Calculated properties

| Compound | Symmetry | System | Functional | Remark | Result | measured |
|---|---|---|---|---|---|---|
| Ga3As2Sb | #119 | (100) surface, d_slab = 6.2 Å | MACE-MPA-0 (machine-learned potential) | - | γ_surf 0.50 J/m^2 | - |
| Pb4TeSSe2 | P4mm | (110) surface, 15.4 Å film | hybrid DFT (HSE06) | - | conduction band minimum below the vacuum level 3.71 eV | - |
| Be4Te3Se | #215 | - | PET-MAD-S 1.6+D3(BJ) (machine-learned potential) | - | ΔH_mix relative to BeTe (F-43m) and BeSe (F-43m) 24.85 meV per atom | - |
| 2H-MoS2 | P63/mmc | neutral S interstitial, 24-atom cell | PBE+D3(BJ) | doubtful: the cells may differ in a second way, such as a distortion that only some of them made, so their differences needn't come from the stated change | largest displacement magnitude among host-lattice atoms 0.959 Å | - |
| lithium iodide | #225 | (110) surface, d_slab = 10.5 Å | DFT (LDA) | doubtful: it includes the strain energy of another functional's geometry | γ_surf 0.31 J/m^2 | - |
| LiInO2 | R-3m | - | DFT-PBEsol | - | heat of formation -1.81 eV atom⁻¹ | - |
| ZrTi3O8 | C222 | neutral Ti vacancy (site 2 of 2), 36-atom cell | hybrid DFT (HSE06) | - | computed largest spacing between adjacent energy levels near the Fermi level 2.212 eV; computed occupied-unoccupied gap 0.343 eV; largest atomic spin magnetic moment 1.122 Bohr magnetons | - |
| cesium strontium chloride | #63 | - | DFT-PBEsol | - | bulk modulus B 19 GPa | - |
| Pt3Au2Cu | #12 | (100) surface, d_slab = 17.0 Å | MACE-MPA-0 (machine-learned potential) | - | γ_surf 1.46 J/m^2 | - |
| niobium diarsenide | #139 | - | DFT-PBE | doubtful: it includes the strain energy of another functional's geometry | heat of formation -0.38 eV atom⁻¹ | - |
| chalcopyrite magnesium silicon arsenide | #122 | (110) surface, d_slab = 10.5 Å | HSEsol | - | computed Eg^dir 1.544 eV | bulk MgSiAs2 (I-42d): band gap 1.83 eV |
| Ga6PAs5 | #156 | neutral As vacancy (site 1 of 5), 36-atom supercell | PBE+D3(BJ) | doubtful | total spin moment per cell 0.243 Bohr magnetons; largest atomic spin magnetic moment 0.022 Bohr magnetons | - |
| MgZnSe2 | #186 | (10-10) surface, d_slab = 10.8 Å | DFT-PBE | - | mean distance to the closest neighbouring atom 2.461 Å; film thickness (nucleus to nucleus) 10.13 Å; shortest interatomic distance 2.415 Å | - |
| copper diphosphide | #14 | (001) surface, d_slab = 3.5 Å | DFT-PBE | - | workfunction 4.93 eV | - |
| HfTi3Si8 | #21 | Ge incorporated on the Si sublattice (site 1 of 3), substituted fraction x = 1/16 | DFT-PBEsol | - | substitutional energy 0.28 eV | - |
| LaIr2 | #227 | - | DFT (LDA) | - | N(E) within ~0.4 eV of EF 0.721 states/eV per atom | - |